DFT results

## Ca2Mg2Au4AlGa (space group C222), biaxially strained by -4.5% in the (010) plane
r2SCAN meta-GGA results
strain energy per atom: 24.15 meV/atom
direction-averaged in-plane stress σip (positive for tension): -4.429 GPa

## ordered Hg0.75Zn0.25Te (space group Amm2), under 2 GPa pressure
GGA-PBEsol results
remark: without LO-TO splitting
highest optical phonon frequency at Γ: 177 cm-1

## beta′-MoO3 (space group P21/c)
r2SCAN meta-GGA results
lattice parameter a: 7.191 angstrom
unit-cell parameter b: 7.621 angstrom
unit-cell edge length c: 10.53 angstrom
calculated density: 4.455 g/cm³
mean distance to the closest neighbouring atom: 1.764 angstrom
conventional-cell β: 131.9 degrees
experimental value: a = 7.425 Å (neutron powder diffraction, on the paper's own axes); MoO3 (orthorhombic, Pnma): density = 4.71 g/cm³

## ScRuCoP2 (space group I-4m2)
GGA-PBEsol results
remark: without LO-TO splitting
highest optical phonon frequency at Γ: 521 cm-1

## Ti5Cu (space group P4/mmm)
MACE-MPA-0 (machine-learned potential) results
C44: 71.28 GPa
Poisson's ratio (Voigt–Reuss–Hill average): 0.391
polycrystalline longitudinal sound velocity: 5.707 km s⁻¹
isotropic aggregate VS: 2.411 km s⁻¹
θD from the mean sound velocity: 319.7 K

## Sr2Cu2SSeF2 (space group P4mm)
r2SCAN meta-GGA results
lowest zone-center optical phonon frequency (negative if imaginary): 55.88 cm-1
average ε∞: 5.107
n∞ (orientational average): 2.260

## Rb2SeSO5 (space group P1)
r2SCAN meta-GGA results
computed energy band gap: 4.2 eV

## InGa3P2As2 (space group P3m1), under 2 GPa pressure
vdW-DF2 results
computed energy band gap: 0.0 eV

## NbW (space group Cmmm)
LAK results
computed energy band gap: 0.0 eV

## KO (space group P63/mmc)
DFT-LDA results
average volume per atom: 16 Å3/atom
experimental value: KO (Cmce): volume = 19.10 Å³/atom (diffraction)

## LiSrN (space group P42/mmc)
GW (G0W0 from r2SCAN) results
computed energy band gap: 1.0 eV

## NaGaS2 (space group I-42d)
GGA-PBEsol results
average volume per atom: 23 Å3/atom

## Be4CdTe5 (space group I-4m2)
HSE06 hybrid DFT results
computed direct band gap: 2.477 eV

## MgGeSb2O8 (space group C2/m)
r2SCAN meta-GGA results
remark: without LO-TO splitting
highest optical phonon frequency at Γ: 833 cm-1

## NbRuP (space group F-43m)
HSE06 hybrid DFT results
compression modulus: 227 GPa

## Ce3CrN (space group Pm-3m)
GGA-PBEsol results
arithmetic mean of the Voigt and Reuss shear moduli: 20.59 GPa
VRH Young's modulus: 56.55 GPa
C11: 145.7 GPa
C12: 38.42 GPa
C44: 9.44 GPa
maximum atom-resolved spin moment: 3.597 μB

## HfTi2GeO8 (space group Immm)
LAK results
remark: doubtful: it includes the strain energy of another functional's geometry
ΔHf: -3.1 eV/atom

## Cu2ScAlCl8 (space group C2)
r2SCAN+D3(BJ) results
largest normal-mode wavenumber at the simulation cell's Brillouin-zone center: 484.7 cm-1
alloy formation enthalpy from the I-4 parent compounds CuScCl4 and CuAlCl4: 1.168 meV/atom

## Bi3SbO4F4 (space group Cm)
SevenNet-0+D3(BJ) (machine-learned potential) results
remark: without LO-TO splitting
highest optical phonon frequency at Γ: 585 cm-1

## Nb3VSe10 (space group Pm)
r2SCAN+D3(BJ) results
mean density of states in a window of roughly ±0.4 eV centred on EF: 0.186 states/eV per atom

## Ta3Te2 (space group I4/mmm)
rVV10 results
average volume per atom: 23 Å3/atom

## Sc3NiCu2 (space group Cmmm)
v2-sregTM results
mean density of states in a window of roughly ±0.2 eV centred on EF: 0.686 states/eV per atom

## Ba2SH2 (space group P-3m1), under 4.5 GPa pressure
r2SCAN meta-GGA results
average volume per atom: 23 Å3/atom

## ordered MgS0.25Te0.75 (space group Cm), biaxially strained by +2% in the (001) plane
rMS-RPBEl results
strain energy per atom: 3.829 meV/atom
direction-averaged in-plane stress σip (positive for tension): 0.972 GPa

## MgIn2GeN4 (space group I-42m)
SevenNet-l3i5 (machine-learned potential) results
remark: without LO-TO splitting
highest optical phonon frequency at Γ: 649 cm-1

## ordered Sr0.8Ba0.2S (space group I4/mmm)
WC results
computed direct band gap: 2.271 eV

## Fe3MnB2 (space group Fmm2)
PET-OMat-S (machine-learned potential) results
average volume per atom: 9 Å3/atom

## delta-WC
OFR2 results
computed energy band gap: 0.0 eV
experimental value: band gap = 0 eV (a metal, no gap)

## Bi4Sb2Se3 (space group P-3m1)
r2SCAN+D3(BJ) results
remark: without LO-TO splitting
highest optical phonon frequency at Γ: 158 cm-1

## BaCaNi (space group P21/m)
SevenNet-0 (machine-learned potential) results
remark: doubtful: it relaxed to a cell whose proportions differ from the given one's by over 8%
average volume per atom: 34 Å3/atom

## Cd2Zn2S3Se (space group Amm2)
DFT-LDA results
remark: doubtful: it includes the strain energy of another functional's geometry
ΔHf: -0.7 eV/atom

## MgGa2GeN4 (space group Pmm2)
PET-MAD-S 1.6 (machine-learned potential) results
lowest zone-center optical phonon frequency (negative if imaginary): 143.8 cm-1
lattice thermal conductivity (κxx + κyy + κzz)/3 at room temperature: 61.98 W/mK
direction-averaged lattice contribution to the thermal conductivity at room temperature with every element isotopically pure: 66.96 W/mK